Simulation summary

CoNi6Sb (No. 123), +0.5% biaxial strain in the (110) plane by DFT (PBEsol) -> volume 11.5 Å³/atom
Ti6O (P-31m), -1% uniaxial strain along [0001] by DFT (r2SCAN) -> volume 15.1 Å³/atom; vs lab value: unstrained Ti6O (P-31m): volume 15.43 Å³/atom (diffraction)
CdPb4Te5 (No. 12), at 1.5 GPa by hybrid DFT (HSE06) -> volume 32.1 Å³/atom
1T-hafnium disulphide, +2% uniaxial strain along [0001] by HSE06+D3 -> volume 23.2 Å³/atom
aluminium selenide (No. 109) by WC -> volume 27.6 Å³/atom; vs lab value: Al2Se3 (Cc): volume 24.63 Å³/atom (diffraction)
Ba2CdGe2O7 (No. 113) by DFT (PBEsol) -> volume 17.1 Å³/atom
half-Heusler PtSnU by DFT-LDA -> volume 23.1 Å³/atom; vs lab value: volume 24.14 Å³/atom (diffraction)
HgIn7 (No. 225) by SevenNet-l3i5 (machine-learned potential) -> volume 27.5 Å³/atom